Computed values

| Formula | Space group | Case | Theory | Calculated smallest direct gap [eV] | experiment |
|---|---|---|---|---|---|
| lanthanum yttrium oxide (LaYO3) | P3m1 | (11-20) facet, 5.7 Å thick film | PBE0@PBE | 4.870 | - |
| CaCdCl4 | C2/m | sheet, 1 layer | PBE+D3(BJ) | 4.160 | - |
| 4H-germanium | - | (0001) facet, 20.0 Å thick hydrogen-passivated film | HSEsol | 0.581 | - |
| low cristobalite (silicon dioxide) | - | (100) facet, 10.1 Å thick film | r2SCAN+D3(BJ) | 2.905 | bulk SiO2 (P42/mnm): optical gap = 8.75 eV (single crystal, 290 K, optical absorption threshold) |